Calculated properties

PbSiCSn [R3m]; TM; DOS within ~0.2 eV of EF: 0.289 states/eV per atom; average electron speed at the Fermi level: 8.903 10⁵ m/s
CuSn2 [Fm-3m, No. 225]; r2SCAN meta-GGA (remark: doubtful); DOS within ~0.2 eV of EF: 0.473 states/eV per atom; average electron speed at the Fermi level: 11.12 10⁵ m/s
1T-platinum ditelluride, +0.75% shear strain between [1-100] and [11-20]; HSEsol; DOS within ~0.2 eV of EF: 0.309 states/eV per atom; average electron speed at the Fermi level: 5.729 10⁵ m/s; strain-induced change in total energy: 0.269 meV/atom; shearing stress (τ): 0.472 GPa
GeSi6C [R3m], at 15 GPa; HSE12s+SOC; DOS within ~0.2 eV of EF: 0.017 states/eV per atom
NbZr2 [P6/mmm, No. 191], on the lattice of HfZr2; r2SCAN meta-GGA; DOS within ~0.2 eV of EF: 1.310 states/eV per atom; average electron speed at the Fermi level: 3.252 10⁵ m/s
Li3Ga [Fm-3m, No. 225], at 3 GPa; r²SCAN+D3(BJ); DOS within ~0.2 eV of EF: 0.347 states/eV per atom; average electron speed at the Fermi level: 8.986 10⁵ m/s
TiAg3Se4 [P-43m, No. 215]; SCAN; DOS within ~0.2 eV of EF: 0.669 states/eV per atom
CdAuSn [F-43m]; revTPSS; DOS within ~0.2 eV of EF: 0.307 states/eV per atom; average electron speed at the Fermi level: 11.16 10⁵ m/s
HfTa2W3 [Amm2, No. 38], on the lattice of TiTa2W3; AM05; DOS within ~0.2 eV of EF: 0.866 states/eV per atom
TiHfSb [I4mm]; DFT (PBEsol); DOS within ~0.2 eV of EF: 1.009 states/eV per atom; average electron speed at the Fermi level: 2.405 10⁵ m/s; Voigt–Reuss–Hill shear modulus: 65.67 GPa; isotropic Young's modulus in the Voigt–Reuss–Hill (VRH) scheme: 167.5 GPa; elastic stiffness coefficient c11: 182.0 GPa; elastic stiffness coefficient c12: 109.9 GPa
HfRuCoAl [F-43m, No. 216], on the lattice of HfRuIrAl; WC; DOS within ~0.2 eV of EF: 0.124 states/eV per atom; maximum local spin moment: 0.000 Bohr magnetons
delafossite PdCoO2 [R-3m, No. 166], +2.4% shear strain between [11-20] and [0001]; r2SCAN meta-GGA; DOS within ~0.2 eV of EF: 0.128 states/eV per atom; polarization-averaged intraband plasma energy: 3.759 eV; direction-averaged ρλ: 23.32 10⁻¹⁶ Ω m²; strain-induced change in total energy: 1.128 meV/atom; shearing stress (τ): 1.472 GPa [measured: unstrained PdCoO2 (R-3m): plasma energy 4.09 eV (single crystal, in the basal plane, Drude fit to the optical conductivity)]